Simulation summary

[r²SCAN0] monoclinic BiSbSeTe2 (space group Cm), ε_biax = +2% in the (001) plane: calculated band gap = 1.20 eV
[r²SCAN+D3(BJ)] MoReS4 (space group R3m), at 3 GPa: calculated band gap = 0.00 eV
[r²SCAN] rhombohedral TiBaO3: calculated band gap = 2.84 eV; vs measured: TiBaO3 (P4mm): band gap = 3.2 eV
[AM05] hexagonal GaAlBaO3H2 (space group P-62c), at the lattice parameters of BaAlGaO3F2: calculated band gap = 2.62 eV